Computed values

* Zr3SSe3Te2 [No. 156]: r2SCAN+rVV10+SOC density of states N(E) averaged over approximately E_F ± 0.4 eV 0.215 states/eV per atom
* nickel disulfide, (100)-cut slab, thickness ≈ 9 Å, Te substituted for the outermost S: PBEsol+DMFT largest paramagnetic-state d-shell local moment at long times 0.292 μB, largest instantaneous d-electron local moment 1.110 μB, mass enhancement m*/m 1.561
* YSc3Al4N8 [No. 8], neutral nitrogen monovacancy (site 6 of 8), 48-atom supercell, referenced to the pure elements: PBEsol E_form 3.92 eV
* Ni6SbTe2 [No. 107]: r2SCAN density of states N(E) averaged over approximately E_F ± 0.4 eV 0.677 states/eV per atom
* rhombohedral LaGaO3 [R-3c], Cd substituting for La, 1 in 8: PBEsol (remark: doubtful) total spin moment per cell 0.270 μB, largest on-site spin moment 0.021 μB
* Sc2VO5 [I-4]: r2SCAN lattice parameter a 7.775 Å, lattice parameter c 14.54 Å [observed: a = 7.79, c = 14.605 Å (296 K, diffraction)]
* Y3AuAl3Si2 [No. 189], (10-10) facet, 17.9 Å slab: r2SCAN nearest-neighbor distance averaged over all atoms 2.741 Å, distance between the top and bottom atomic planes of the slab 16.91 Å, closest atom–atom distance 2.594 Å
* BaIr2Sn2 [No. 70]: PET-OMAD-S (machine-learned potential) formation energy -0.38 eV/atom
* HfTiPt9In [No. 139]: r2SCAN formation energy -0.88 eV/atom
* Fe4Ni5 [No. 71]: MACE-MPA-0 (machine-learned potential) formation energy 0.01 eV/atom
* ScZr4N [No. 2]: r2SCAN+SOC density of states N(E) averaged over approximately E_F ± 0.4 eV 0.888 states/eV per atom
* double perovskite Sr2LuBiO6: r2SCAN formation energy -2.68 eV/atom
* K2NaNbO4 [No. 82], (100) facet, 5.7 Å slab: r2SCAN (remark: doubtful: it includes the strain energy of another functional's geometry) surface energy per unit area 0.21 J m⁻²
* Hf2Ge [I4/mcm], In substituting for Ge, 1 in 8: MS0 density of states N(E) averaged over approximately E_F ± 0.4 eV 0.501 states/eV per atom
* Cu2HgSiS3Se [Cm], (010) surface, 3.9 Å film: PBEsol conduction band minimum below the vacuum level 4.69 eV
* Na3FeSiCO7 [No. 11]: r2SCAN (remark: not the ground state) bulk modulus 77 GPa